DFT results

La2LuScO6 (P-6m2) by MACE-MPA-0 (machine-learned potential) (remark: without LO-TO splitting) => ω_max(Γ) 602 cm^-1
La2Co4Bi3As (Amm2) by DFT (PBEsol) => mean atomic volume 20.4 Å^3/atom
SrAs3 (C2/m) by DFT (r2SCAN) => N(E) within ~0.2 eV of EF 0.056 states/eV per atom
PbSnSSe (R3m), +2.4% biaxial strain in the (0001) plane by DFT-LDA => lowest optical-branch frequency at the BZ center (negative for an imaginary mode) -47.15 cm^-1
delafossite AgAlO2 (R-3m), +0.8% biaxial strain parallel to (10-10) by DFT (r2SCAN) => mean atomic volume 11.1 Å^3/atom; vs measured: unstrained AgAlO2 (P63/mmc): volume 11.09 Å³/atom (diffraction)
Y2NS (R3m) by hybrid DFT (HSE06) => computed bandgap 0.00 eV
RbLi2BiBrCl5 (P1) by DFT (r2SCAN) (remark: doubtful) => directional harmonic mean hole mass ⟨1/mh*⟩⁻¹ 2.615 mₑ
TiNiIrAl (F-43m), under 8 GPa pressure by SCAN => mean atomic volume 12.8 Å^3/atom